We ran RPBE on an As-for-Sb substitution (As_{Sb}) in NaSb3F10 (P63) (1 out of 6) and found that its calculated widest gap near the Fermi level is 4.910 eV and its calculated gap between filled and empty levels is 4.910 eV. In the lab, undoped NaSb3F10 (P63) shows a band gap of 5.0 eV.
We ran PW91 on YAlIn2N4 (Cmmm) and found that its volume is 12.5 Å³/atom.